Crystal & Space group & Case & Theory & Remark & Result & experiment \\
\hline
LiLa2FeO6 & R-3, #148 & substitutional Lu impurity at the La site (Lu_La), Lu doping level: 12.5% & LDA+U & not the ground state & net spin moment of the cell 11.99 μB; largest spin moment on one atom 2.735 μB & - \\
Zr2TaC2N & P3m1, #156 & (11-20) surface plane, 8.1 Å thin film & PBEsol & - & density of states within about 0.2 eV of the Fermi level 0.362 states/eV per atom & - \\
TiRh3 & Pm-3m, #221 & - & PBEsol & - & density of states within about 0.4 eV of the Fermi level 0.887 states/eV per atom & - \\
PbSn2HgTe4 & P2/m & neutral Pb-on-Hg antisite, 32-atom cell, from the pure elements & vdW-DF-cx & doubtful: it includes the strain energy of another functional's geometry & formation energy -0.8 eV & - \\
Sr2OsH6 & Fm-3m, #225 & neutral interstitial Os (Os_i), supercell of 72 atoms & r2SCAN+D3(BJ) & - & net spin moment of the cell 2 μB; largest spin moment on one atom 0.734 μB & - \\
TiNbC & R3m, #160 & - & r²SCAN & - & lattice constant a 3.115 Å; lattice constant c 14.66 Å; density 6.180 g/cm³; mean distance to the nearest neighbour 2.135 Å; shortest distance between two atoms 2.111 Å & - \\
MnPd3Ga2 & P4/mmm & (110) surface, 8.9 Å film & r²SCAN & - & work function 4.6 eV & - \\
CaCoF4 & I4_1/a, #88 & (0 0 1) surface plane, 10.9 Å thin film & HSEsol & - & ionization energy 7.5 eV & - \\
Ti5TaIn4 & P4/mmm, #123 & (1 0 1) surface plane, 11.7 Å thin film & HSE06 & - & work function 3.8 eV & - \\
WCoPt2 & I4/mmm, #139 & - & EAM (force field) & without LO-TO splitting & highest zone-center phonon frequency 210 cm-1 & - \\
In3B2PAs4 & Imm2, #44 & (1 0 0) surface plane, 3.8 Å thin film & HSE06 & - & computed smallest direct gap 0.840 eV & - \\
Rb3NbSeSTe2 & Cm & - & MS1 & - & hole mass (harmonic mean over directions) 1.095 m_e; energy of mixing from Rb3NbSe2Te2 and Rb3NbS2Te2 in the Fmm2 structure -0.843 meV/atom & - \\
HfZrTaS6 & - & substitutional P impurity at the S site (P_S) (next to 1 Hf and 2 Zr) in a sheet, substitution level 1/18 & PBEsol & doubtful & work function 5.3 eV & - \\
Tl2HgSnSe4 & I-42m, #121 & substitutional Te impurity at the Se site (Te_Se), Te doping level: 6.25% & DD-RSH-CAM & doubtful: the step to a band edge, which was taken from another method's bands, may not hold here & computed widest gap near the Fermi level 1.453 eV; computed gap between filled and empty levels 1.453 eV & undoped Tl2HgSnSe4 (I-42m): band gap 1.26 eV \\
AgCu4In & F-43m, #216 & neutral In on the Cu site (In_Cu), 24-atom supercell, elemental reference states & rMS-RPBEl & doubtful: it includes the strain energy of another functional's geometry & formation energy 0.3 eV & - \\
YNi2Al2 & I4/mmm, #139 & (1 0 0) surface plane, 8.1 Å thin film & optPBE-vdW & - & density of states within about 0.2 eV of the Fermi level 0.722 states/eV per atom & - \\